Simulation summary

| Formula | Symmetry | Case | Method | Remark | Computed E_gap [eV] | observed |
|---|---|---|---|---|---|---|
| Y2Mn3CoGa4 | P-4m2, tetragonal | - | PBEsol+DMFT | not the ground state | 0.0 | - |
| MgNi2Te3 | P6_322, hexagonal | under biaxial strain of +1.6% in the (0001) plane | MGGAC | - | 0.0 | - |
| CaMgCo4 | F-43m, cubic | -0.75% uniaxial deformation along [001] | PBEsol+DMFT | - | 0.0 | - |
| ZrMoSi2C4 | P3m1, trigonal | ordered P3m1 structure with 40% unlike-atom pairs | hybrid DFT (HSE06) | - | 0.0 | - |
| Li2HfS2Se | C2/m, monoclinic | - | DFT (PBEsol) | - | 1.0 | - |
| Zr4Cr2IrRh | P4/mmm, tetragonal | - | PBEsol+DMFT | - | 0.0 | - |
| SbInO3 | Pnma | - | hybrid DFT (HSE06) | - | 2.9 | - |
| InAlO3 | R3c, rhombohedral | - | DD-r2SCANH | - | 5.1 | - |
| BaSn2O5 | C2/m | - | hybrid DFT (HSE06) | - | 3.0 | - |
| B2SbAs | Cm | - | GLLB-SC | - | 0.9 | - |
| Al7P3As3Sb | Imm2, orthorhombic | - | hybrid DFT (HSE06) | - | 1.4 | - |
| HfSeI2 | R3m | - | hybrid DFT (HSE06) | - | 2.4 | - |
| zinc-blende GaN | F-43m, cubic | uniaxial [110] strain of +1.6%, laterally clamped | hybrid DFT (HSE06) | - | 2.9 | unstrained GaN (zincblende, F-43m): band gap 3.3 eV (0 K, direct) |
| V2Sn2S7Se | P3m1, trigonal | with the lattice vectors of Nb2Sn2S7Se | rVV10 | - | 0.0 | - |
| MgTe | F-43m, cubic | under 3 GPa | BLYP | - | 2.6 | MgTe (F-43m) at ambient pressure: band gap 3.6 eV |
| CdSiP2 chalcopyrite | - | -2.4% uniaxial deformation along [110] | mTASK | - | 2.4 | unstrained CdSiP2 (chalcopyrite, I-42d): band gap 2.2 eV (0 K) |
| PbCd3Te4 | R3m, rhombohedral | with the lattice vectors of PbZn3Te4 | hybrid DFT (HSE06) | - | 1.3 | - |
| γ-TiCu | P4/nmm | +2.25% shear strain between [110] and [001] | hybrid DFT (HSE06) | - | 0.0 | - |
| LuScNb2Si2 | Pmma, orthorhombic | - | HSE03 | - | 0.0 | - |
| RuCoCuAl | P4mm, tetragonal | +1.5% shear deformation between [001] and [110] | DFT (PBEsol) | - | 0.0 | - |
| MnAl | Pm-3m, cubic | under biaxial strain of +1.6% in the (001) plane | PBEsol+DMFT | - | 0.0 | - |
| Y2Ni4AlGe3 | P-4m2, tetragonal | - | hybrid DFT (HSE06) | - | 0.0 | - |
| cotunnite-type CdF2 | - | with the lattice vectors of CaF2 | WC | - | 2.7 | unstrained CdF2 (cubic fluorite, Fm-3m): band gap 8.0 eV |
| C2Br3N | P2_1/c, monoclinic | under 1.5 GPa | HSE06+D3(BJ) | - | 4.0 | - |